Computed values

[PBEsol] anticotunnite Li2O: V/N = 7.6 Å3/atom; vs experiment: Li2O (Fm-3m): volume 8.19 Å³/atom (diffraction)
[r2SCAN] NbRuAs (space group F-43m, #216): V/N = 17.4 Å3/atom
[r2SCAN] RhPt (space group Pmmn, #59): V/N = 14.5 Å3/atom
[HSE06] TiV2MoN4 (space group P3m1, #156): V/N = 9.0 Å3/atom
[PBEsol] ordered GeS0.2Se0.6Te0.2 (space group R3m, #160): V/N = 22.2 Å3/atom
[PET-OMat-S (machine-learned potential)] In4Co4BiSb3 (space group P-43m, #215), +2% axial strain in the [110] direction: V/N = 20.5 Å3/atom
[PBEsol] Ba3SiS4O (space group R3m, #160): V/N = 27.0 Å3/atom
[SOGGA11] Ti3TaIn2 (space group P4/mmm, #123), at 10 GPa: V/N = 18.1 Å3/atom
[PBEsol] Cu2HfSe3 (space group C2/m, #12): V/N = 20.1 Å3/atom
[OFR2] SrMg2N2 (space group P-3m1, #164), +0.75% axial strain in the [1-100] direction: V/N = 14.3 Å3/atom
[Tersoff (force field)] ordered Ge0.625Si0.375 (space group Cm, #8), -2% equibiaxial strain in (010): V/N = 21.0 Å3/atom
[PBEsol+D3(BJ)] ordered CsCl0.5Br0.5 (space group P4/mmm, #123): V/N = 40.2 Å3/atom
[r2SCAN] Ta3W2V (space group P4/mmm, #123): V/N = 16.5 Å3/atom
[SevenNet-0 (machine-learned potential)] ordered W3Ge0.5Si0.5 (space group Pm-3, #200): V/N = 15.5 Å3/atom
[PBEsol] GeSiS2Se2 (space group C2): V/N = 24.4 Å3/atom
[PET-OMAD-S (machine-learned potential)] Y3Ru2Au (space group P4/mmm, #123): V/N = 20.0 Å3/atom